Within HSE06+D3, GeH3Cl in Cmc21 (at 1 GPa) is found to have a volume per atom of 15.1 A^3/atom.
LaBiS in P4/nmm (-1.6% biaxial strain in the (001) plane) was studied in PBEsol, where its volume per atom equals 26.3 A^3/atom.
Within r2SCAN, WIn₆O₁₂ in R-3, rhombohedral (uniaxial strain ε = +1.2% along [0001]) is found to have a volume per atom of 12.4 A^3/atom. Experiment gives unstrained WIn6O12 (R-3) a volume of 12.19 Å³/atom (diffraction).
Within SevenNet-0 (machine-learned potential), BiNiV in P6₃/mmc, hexagonal (remark: not the ground state) is found to have a volume per atom of 16.5 A^3/atom.